Simulation summary

When Pb2CdS2Se (Imm2) is calculated with DFT-r2SCAN, the theoretical energy gap is 0.79 eV.
When foordite (tin niobate) is calculated with mBEEF, the theoretical energy gap is 2.09 eV. As measured, it has a band gap of 2.4 eV.
When Fe3Se3S (R-3m) is calculated with DFT-PBEsol (remark: doubtful), the theoretical energy gap is 0.00 eV.
We ran HSE06@PBE on HfZrSn2S8 (C2/m) (+1.2% biaxial strain in the (001) plane) and found that its theoretical energy gap is 1.11 eV.
When NaAgTa2N4 (C2) (I-4 order) is calculated with evGW0@r2SCAN, the theoretical energy gap is 2.78 eV.
We ran rVV10 on P (R-3m) and found that its theoretical energy gap is 2.06 eV. In the lab, P (A17, Cmce) shows a band gap of 0.3 eV.
When DyPtSb (I-4m2) (at 6 GPa) is calculated with DFT-PBEsol, the theoretical energy gap is 0.00 eV.
We ran DFT-PBEsol on Ga4Ni2CoCa (R-3m) and found that its theoretical energy gap is 0.00 eV.
We ran rVV10 on 1T-niobium diselenide (+1.2% uniaxial strain along [1-100]) and found that its theoretical energy gap is 0.00 eV. In the lab, unstrained NbSe2 (2H, P63/mmc) shows a band gap of 0 eV (a metal, no gap).
When HfAu2Ba2S5 (C2/m) is calculated with MS0 (remark: doubtful: the gap is so narrow that the bands may be crossed or inverted), the theoretical energy gap is 0.02 eV.
When CoFeB2 (Amm2) is calculated with DFT-PBEsol, the theoretical energy gap is 0.00 eV.
We ran MS1 on CdTi2 (P63/mmc) and found that its theoretical energy gap is 0.00 eV.
We ran DFT-HSE06 on Bi2Zn (P-3m1) and found that its theoretical energy gap is 0.00 eV.
When Si2H12B2N2 (P21/c) is calculated with DFT (LDA), the theoretical energy gap is 3.96 eV.
We ran DFT-r2SCAN on Ga4In3Sb3As4 (R3m) (-2% biaxial strain in the (10-10) plane) and found that its theoretical energy gap is 0.00 eV.
When CrMo2W2C5 (Amm2) is calculated with TPSS, the theoretical energy gap is 0.00 eV.
When FeCs3Se4 (I4/mmm) is calculated with vdW-DF-C09 (remark: not the ground state), the theoretical energy gap is 0.00 eV.
When BiSc3O (Pm-3m) is calculated with LAK, the theoretical energy gap is 0.00 eV.
We ran DFT-HSE06 on ZnMg2Se2Te (I-4m2) (+1.12% shear strain between [100] and [001]) and found that its theoretical energy gap is 2.50 eV.
When ZnPd2Ag (Fm-3m) (started as Fm-3m) is calculated with DFT-PBEsol, the theoretical energy gap is 0.00 eV.
We ran DFT-HSE06 on Al2NiRu4W (R-3m) (-2.4% biaxial strain in the (10-10) plane) and found that its theoretical energy gap is 0.00 eV.
We ran r2SCAN+D3(BJ) on C6Al2Cl10N2Se4 (P-1) and found that its theoretical energy gap is 0.76 eV.
When cadmium zirconate (R-3c) is calculated with r2SCANh, the theoretical energy gap is 3.88 eV.
When In2Ga2PSb3 (P4mm) is calculated with DFT-HSE06, the theoretical energy gap is 0.00 eV.